Computed values

formula; symmetry; case; functional; result; observed
LaMnTeO6; Cc, #9; -; PBE+U; "lattice constant a 5.200 Å; lattice constant b 9.258 Å; lattice constant c 10.43 Å; β of the conventional cell 90.80 °"; -
HfZrN2F2; P-4m2; +1% uniaxial strain along [110]; GGA-PBEsol; "lattice constant a 3.640 Å; lattice constant c 5.119 Å; density 8.219 g/cm³; mean distance to the nearest neighbour 2.217 Å; shortest distance from N to its first shell of neighbours 2.224 Å; longest distance from N to its first shell of neighbours 2.226 Å"; -
Sr6Ru2ZnO12; C2/m, #12; at 6 GPa; GGA-PBE; "lattice constant a 16.37 Å; lattice constant b 5.457 Å; lattice constant c 6.877 Å; density 5.803 g/cm³; mean distance to the nearest neighbour 2.090 Å; shortest distance from Ru to its first shell of neighbours 1.882 Å"; -
cubic Li3Sb; -; -; GGA-PBE; "lattice constant a 6.551 Å; density 3.369 g/cm³; mean distance to the nearest neighbour 2.837 Å; shortest distance from Li to its first shell of neighbours 2.837 Å; longest distance from Li to its first shell of neighbours 2.837 Å"; a = 6.56 Å (β, cubic), density = 3.34 g/cm³ (β, BiF3 type, X-ray density)
Nb2Mo2CN3; P2/m, #10; -2% uniaxial strain along [010]; GGA-PBE; "lattice constant a 5.158 Å; lattice constant b 2.901 Å; lattice constant c 5.530 Å; density 8.665 g/cm³; mean distance to the nearest neighbour 2.173 Å; shortest distance from C to its first shell of neighbours 2.158 Å"; -
MnNiP2S6; -; atomically thin sheet; GGA-PBE; "lattice constant a 5.938 Å; mean distance to the nearest neighbour 2.145 Å; height between the outermost atoms 3.173 Å; shortest distance from Mn to its first shell of neighbours 2.594 Å; longest distance from Mn to its first shell of neighbours 2.594 Å"; -
PtNiGe; Pm, #6; +1% uniaxial strain along [001]; GGA-PBEsol; "lattice constant a 6.278 Å; lattice constant b 3.447 Å; lattice constant c 6.445 Å; density 13.29 g/cm³; mean distance to the nearest neighbour 2.382 Å; shortest distance from Pt to its first shell of neighbours 2.414 Å"; -
Ba4InNbO8; C2/m, #12; -; r²SCAN; "lattice constant a 14.07 Å; lattice constant b 4.143 Å; lattice constant c 8.360 Å; density 6.321 g/cm³; mean distance to the nearest neighbour 2.223 Å; β of the conventional cell 107.4 °"; -
WTiCN; P-3m1, #164; -1.5% biaxial strain in the (0001) plane; GGA-PBEsol; "lattice constant a 2.868 Å; lattice constant c 11.13 Å; density 10.79 g/cm³; mean distance to the nearest neighbour 2.142 Å; shortest distance from W to its first shell of neighbours 2.148 Å; longest distance from W to its first shell of neighbours 2.211 Å"; -
SnSiO4; Cmmm, #65; +1% biaxial strain in the (010) plane; GGA-PBEsol; "lattice constant a 6.342 Å; lattice constant b 6.422 Å; lattice constant c 2.987 Å; density 5.755 g/cm³; mean distance to the nearest neighbour 1.856 Å; shortest distance from Sn to its first shell of neighbours 2.040 Å"; -
MgCdZn2O4; Cm, #8; -; GGA-PBE; "lattice constant a 12.30 Å; lattice constant b 3.371 Å; lattice constant c 5.872 Å; density 5.128 g/cm³; mean distance to the nearest neighbour 2.019 Å; β of the conventional cell 118.2 °"; -
ZrSnSe4; Imma, #74; +2% biaxial strain in the (100) plane; GGA-PBE; "lattice constant a 7.523 Å; lattice constant b 7.955 Å; lattice constant c 11.44 Å; density 5.103 g/cm³; mean distance to the nearest neighbour 2.729 Å; shortest distance from Se to its first shell of neighbours 2.700 Å"; -
KNbO3; Amm2, #38; -; GGA-PBE; "lattice constant a 3.983 Å; lattice constant b 5.789 Å; lattice constant c 5.824 Å; density 4.451 g/cm³; mean distance to the nearest neighbour 2.076 Å; shortest distance from O to its first shell of neighbours 1.871 Å"; a = 3.973 Å (orthorhombic perovskite, ceramic, 300 K, powder XRD, on the paper's own axes), density = 4.59 g/cm³ (298 K)
beta-pyrochlore RbOs2O6; -; -; GGA-PBEsol; "lattice constant a 10.15 Å; density 7.146 g/cm³; mean distance to the nearest neighbour 2.049 Å"; a = 10.114 Å (β-pyrochlore)
Na3Ba2VO6; Fddd, #70; -; PBE+U; "lattice constant a 6.940 Å; lattice constant b 9.802 Å; lattice constant c 22.20 Å"; -
Ta2Nb3MoC6; P3m1, #156; -3% biaxial strain in the (11-20) plane; GGA-PBEsol; "lattice constant a 3.080 Å; lattice constant c 14.84 Å; density 10.75 g/cm³; mean distance to the nearest neighbour 2.141 Å; shortest distance from Ta to its first shell of neighbours 2.141 Å; longest distance from Ta to its first shell of neighbours 2.206 Å"; -
Sr2PdO3; Immm, #71; -; r²SCAN; "lattice constant a 3.540 Å; lattice constant b 4.005 Å; lattice constant c 12.82 Å; density 6.022 g/cm³; mean distance to the nearest neighbour 2.176 Å; shortest distance from O to its first shell of neighbours 2.002 Å"; a = 3.539, b = 3.985, c = 12.847 Å (diffraction, on the paper's own axes), density = 6.06 g/cm³ (X-ray density, X-ray powder diffraction)
ZrTiO4; Cmmm; -; GGA-PBEsol; "lattice constant a 6.641 Å; lattice constant b 6.707 Å; lattice constant c 3.108 Å; density 4.873 g/cm³; mean distance to the nearest neighbour 1.986 Å"; ZrTiO4 (orthorhombic, Pbcn): density = 5.15 g/cm³ (theoretical density from unit cell)
Li4NbO4; I4/m, #87; -; GGA-PBE; "lattice constant a 7.705 Å; lattice constant c 3.293 Å; density 3.136 g/cm³; mean distance to the nearest neighbour 1.945 Å; shortest distance from O to its first shell of neighbours 1.944 Å; longest distance from O to its first shell of neighbours 2.065 Å"; -
NbW2Mo; P2/m, #10; +1% biaxial strain in the (001) plane; r²SCAN; "lattice constant a 2.791 Å; lattice constant b 4.581 Å; lattice constant c 5.245 Å; density 14.02 g/cm³; mean distance to the nearest neighbour 2.734 Å; shortest distance from Mo to its first shell of neighbours 2.735 Å"; -
AgCu2Ga; P4/mmm, #123; +3% biaxial strain in the (001) plane; r²SCAN; "lattice constant a 3.046 Å; lattice constant c 5.973 Å; density 9.133 g/cm³; mean distance to the nearest neighbour 2.584 Å; shortest distance from Ga to its first shell of neighbours 2.544 Å; longest distance from Ga to its first shell of neighbours 2.544 Å"; -
tetragonal Ruddlesden-Popper Sr3Hf2O7; -; -1% uniaxial strain along [110]; GGA-PBEsol; "lattice constant a 4.074 Å; lattice constant c 20.81 Å; density 7.035 g/cm³; mean distance to the nearest neighbour 2.172 Å; shortest distance from Hf to its first shell of neighbours 2.038 Å; longest distance from Hf to its first shell of neighbours 2.073 Å"; -
LuY2Ni3Sb3; P3m1, #156; -2% uniaxial strain along [11-20]; GGA-PBE; "lattice constant a 4.470 Å; lattice constant c 11.03 Å; density 7.877 g/cm³; mean distance to the nearest neighbour 2.707 Å; shortest distance from Sb to its first shell of neighbours 2.692 Å; longest distance from Sb to its first shell of neighbours 2.802 Å"; -
tetragonal Zn3P2; -; -; GGA-PBEsol; "lattice constant a 7.986 Å; lattice constant c 11.22 Å; density 4.791 g/cm³; mean distance to the nearest neighbour 2.341 Å"; a = 8.1, c = 11.45 Å (tetragonal), density = 4.55 g/cm³ (tetragonal, 286 K)